Task: estimate the r2SCAN+rVV10 result for rhombohedral TiVC2 (titanium vanadium carbide) (R-3m).
Answer: total magnetic moment per atom 0.00 μ_B/atom

Q: What does HSEsol give for orthorhombic Cu3PSe3S (Pmn21)?
A: The cell volume per atom is 19.2 Å^3/atom.

Task: estimate the r2SCAN result for orthorhombic Al2Si34C35O (Fmm2).
Answer: theoretical density 3.21 g/cm^3, energy relative to competing phases 26 meV/atom and atomization energy per atom 6.39 eV per atom

Task: estimate the r2SCAN result for the (102) facet of tetragonal intermetallic NiPd3Pt2 (P4/mmm).
Answer: work function Φ 5.08 eV

Q: What does G0W0 from r2SCAN (with r2SCAN's spin-orbit coupling added) give for orthorhombic Mg7Cd3Zn2As8 (magnesium cadmium zinc arsenide) (Pmm2)?
A: The computed lowest direct G₀W₀ quasiparticle gap including SOC is 1.22 eV and the computed minimum direct gap minus fundamental gap from G0W0 with spin-orbit coupling is 0.00 eV.

Q: What does r2SCAN give for cubic RbW2O6 (rubidium tungsten oxide) (Fd-3m)?
A: The largest site-resolved magnetic moment is 0.23 μ_B, the saturation magnetic polarisation Js is 0.09 T, the absolute value of the spin polarization at EF is 100 % and the magnetic energy difference ΔE = E_other − EFM (lowest-energy other order) is 11 meV per magnetic atom.

Task: estimate the r2SCAN+rVV10 result for Cu16Cd8Sn7TcTe24Se8 (Cm).
Answer: theoretical density 6.06 g/cm^3, energy relative to competing phases 55 meV/atom and atomization energy per atom 3.21 eV per atom

Task: estimate the HSE06 result for Al2Hf12Ge26O74(AsO6)(AsO4) (P1).
Answer: computed bandgap 4.34 eV

Q: What does HSE06 give for monoclinic MgHo2GeO6 (P21/c) (remark: 4f levels left out)?
A: The computed minimum direct band gap is 6.71 eV.

Task: estimate the r2SCAN result for the (0001) facet of hexagonal CsB3C2N2 (P-6).
Answer: surface energy 0.34 J/m^2

Task: estimate the r2SCAN result for the (0001) surface of LaCu3As2 (P-3m1).
Answer: surface energy 0.70 J/m^2

Q: What does r2SCAN give for the (111) surface of KNa2BiTe3 (P213) (remark: may be polar)?
A: The surface energy is 0.29 J/m^2.

Q: What does DD-RSH-CAM with spin-orbit coupling give for monoclinic Zn3Al2Sn3N8 (zinc aluminum tin nitride) (Pc)?
A: The computed DD-RSH-CAM minimum direct gap minus fundamental gap is 0.00 eV.

Task: estimate the PBEsol result for the (301) facet of orthorhombic NaLaTa2O7 (sodium lanthanum tantalum oxide) (Imma) (remark: may be polar).
Answer: surface energy 1.26 J/m^2

Task: estimate the r2SCAN+U result for rhombohedral HfVO3 (hafnium vanadium oxide) (R-3).
Answer: bulk modulus B 169 GPa

Task: estimate the PBEsol result for hexagonal V2Zr3Si3C (P63/mcm).
Answer: modulus of rigidity 130 GPa and Young's modulus E 316 GPa

Task: estimate the r2SCAN result for orthorhombic intermetallic ScCoGa (Pnma).
Answer: modulus of rigidity 42 GPa and Young's modulus E 111 GPa

Q: What does r2SCAN+rVV10 give for trigonal tricobalt tetraselenide (P-3m1)?
A: The theoretical density is 7.15 g/cm^3, the energy relative to competing phases is 81 meV/atom, the atomization energy per atom is 3.95 eV per atom and the D(EF) is 0.27 per eV per atom.
Experiment gives Co3Se4 (bornhardtite, Fd-3m) a density of 6.166 g/cm³ (calculated from X-ray cell).

Task: estimate the HSE06 result for hexagonal Li7Ag2As3 (lithium silver arsenide) (P63/m).
Answer: computed minimum direct band gap 0.28 eV and computed fundamental gap including spin–orbit effects 0.21 eV

Task: estimate the r2SCAN+rVV10 result for TaN2H2 (R3m).
Answer: formation enthalpy -0.74 eV per atom

Task: estimate the r2SCAN result for rhombohedral K3B6O10Br (R3m).
Answer: cell volume per atom 13.1 Å^3/atom
In experiments on it, the volume is 13.12 Å³/atom (296 K, diffraction).

Q: What does r2SCAN give for the (210) facet of cubic BaAuSb (barium gold antimonide) (F-43m)?
A: The surface energy is 0.18 J/m^2.

Q: What does r2SCAN give for La2BC (C2/m)?
A: The energy relative to competing phases is 24 meV/atom and the D(EF) is 0.60 per eV per atom.

Task: estimate the r2SCAN result for monoclinic Hg3O5As (P21/c).
Answer: theoretical density 8.76 g/cm^3, energy relative to competing phases -8 meV/atom and atomization energy per atom 2.85 eV per atom

Task: estimate the r2SCAN result for the (102) facet of tetragonal Li10Mg3Zn7N10 (lithium magnesium zinc nitride) (P-4m2) (remark: may be polar).
Answer: surface energy 1.25 J/m^2

Task: estimate the r2SCAN result for tetragonal AlFe2Mn2WVSi (P-4m2).
Answer: modulus of rigidity 164 GPa and Young's modulus E 409 GPa

Q: What does r2SCAN give for orthorhombic TcSn2Zr12SiO32 (Fmm2)?
A: The bulk modulus B is 206 GPa.

Task: estimate the HSE06 result for orthorhombic sodium metavanadate (Pbcn).
Answer: computed bandgap 4.88 eV
When NaVO3 (C2/c) is measured, the band gap is 3.1 eV (powder, 295 K, diffuse reflectance).

Q: What does r2SCAN+U give for monoclinic NaCaMnV2P3O12 (C2/c)?
A: The bulk modulus B is 115 GPa.

Q: What does r2SCAN+rVV10 give for the (111) facet of monoclinic ZnCd6Sb2Te4 (C2) (remark: may be polar)?
A: The surface energy is 0.46 J/m^2.

Q: What does r2SCAN give for monoclinic Gd12Al12O35 (gadolinium aluminum oxide) (Pm)?
A: The cell volume per atom is 10.5 Å^3/atom.

Q: What does r2SCAN give for the (301) facet of orthorhombic lithium iron(III) oxide (Pnma)?
A: The surface energy is 1.18 J/m^2.